Calculated properties

| Compound | Space group | Case | observed | Theory | Remark | Result |
|---|---|---|---|---|---|---|
| zinc-blende AlN doped with 18.8% Ca on the cation sublattice and compensated by 6.25% vacancies on the N sublattice | - | stress-free, one quasi-random Al39Ca9N45 cell | - | DFT (r2SCAN) | not checked against measurements | unit-cell parameter a 4.539 Å |
| cell of 16 MgO formula units in the NaCl structure with 3 Be substituting for Mg | - | lowest arrangement found, stress-free, space group Cm, pseudocubic axes a ≤ b ≤ c | - | DFT (LDA) | not checked against measurements | cell parameter a 4.137 Å; unit-cell edge length b 4.140 Å; cell length c 4.140 Å; volume per formula unit 17.73 Å3; maximum deviation of the cell angles from 90° 0.5 ° |
| hcp osmium | - | - | a = 2.735, c = 4.319 Å (hcp, 298 K) | DFT (r2SCAN) | - | a-axis lattice constant 2.738 Å; unit cell dimension c 4.317 Å |
| wurtzite Al0.75Sc0.25N with Be on 2.08% of the cation sites and O on 2.08% of the anion sites | - | stress-free, one quasi-random Al35Sc12BeN47O cell | - | DFT (LDA) | not checked against measurements | unit-cell parameter a 3.203 Å; c-axis length 4.926 Å |
| wurtzite GaN with Li on 8.33% of the cation sites and Si on 16.7% of the cation sites | - | stress-free, one quasi-random Ga36Si8Li4N48 cell | - | hybrid DFT (HSE06) | not checked against measurements | unit-cell parameter a 3.143 Å; c-axis length 5.108 Å |
| Ce-doped polar orthorhombic HfO2 (Pca2₁) with Ce on 12.5% of cation sites | - | stress-free, one quasi-random Hf28Ce4O64 cell | - | DFT-PBEsol | - | unit-cell parameter a 5.266 Å; cell parameter b 5.071 Å; c-axis length 5.102 Å |
| r-TiO2 (rutile phase) | - | (111) film strained 25% of the way to the lattice of SnO2, space group C2/c, the ideal rutile cell's axes a ≤ b | - | DFT (LDA) | not checked against measurements; its symmetry isn't settled | cell parameter a 4.588 Å; unit-cell edge length b 4.588 Å; cell length c 2.920 Å; volume per formula unit 30.72 Å3; maximum deviation of the cell angles from 90° 1.0 ° |
| zinc-blende Al0.67Sc0.33N doped with 6.25% Zn on the cation sublattice and compensated by 2.08% vacancies on the N sublattice | - | stress-free, one quasi-random Al29Sc16Zn3N47 cell | - | DFT (r2SCAN) | not checked against measurements | unit-cell parameter a 4.549 Å |
| layered hexagonal (held flat) AlN with Sc on 8.33% of the cation sites | - | stress-free, one quasi-random Al44Sc4N48 cell | - | r2SCAN+rVV10 | - | unit-cell parameter a 3.326 Å; c-axis length 4.168 Å |
| wurtzite GaN with Sc on 41.7% of the cation sites | - | (0001) film at +1% biaxial strain, one quasi-random Ga28Sc20N48 cell | - | DFT (r2SCAN) | not checked against measurements | unit-cell parameter a 3.371 Å; c-axis length 5.137 Å |
| WTe2 | Pmn21 | axes a < b < c | a = 3.496, b = 6.282, c = 14.073 Å (orthorhombic Td, earlier experimental lattice parameter, on the paper's own axes) | DFT (r2SCAN) | without dispersion, so weakly bound layers or chains may lie too far apart | a-axis lattice constant 3.511 Å; cell parameter along the b axis 6.306 Å; unit cell dimension c 15.084 Å |
| rock salt GaN with Ti on 18.8% of the cation sites and compensating vacancies on 6.25% of the cation sites | - | stress-free, one quasi-random Ga36Ti9N48 cell | - | DFT-PBEsol | not checked against measurements | unit-cell parameter a 4.226 Å |
| superlattice of alternating rutile TiO2 and ZrO2 layers in the (001) orientation | - | 3 and 3 cation planes in turn, stress-free, space group Amm2, the ideal rutile cell's axes a ≤ b | - | DFT-PBEsol | not checked against measurements | cell parameter a 4.733 Å; unit-cell edge length b 4.733 Å; cell length c 3.098 Å; volume per formula unit 34.71 Å3; maximum deviation of the cell angles from 90° 0.7 ° |
| Ti-doped polar orthorhombic HfO2 (Pca2₁) with Ti on 12.5% of cation sites | - | (111) film at -2% biaxial strain, one quasi-random Hf28Ti4O64 cell | - | DFT (r2SCAN) | not checked against measurements | unit-cell parameter a 5.181 Å; cell parameter b 4.954 Å; c-axis length 4.999 Å |
| dinickel boride | No. 140 | - | a = 4.98, c = 4.24 Å (CuAl2 type (C16)) | DFT (r2SCAN) | - | a-axis lattice constant 4.9272 Å; unit cell dimension c 4.2122 Å |
| polar o-phase of Hf0.5Zr0.5O2 (Pca2₁) | - | (011) film at -3% biaxial strain, one quasi-random Hf16Zr16O64 cell | - | DFT-PBEsol | not checked against measurements | unit-cell parameter a 5.085 Å; cell parameter b 5.050 Å; c-axis length 5.050 Å |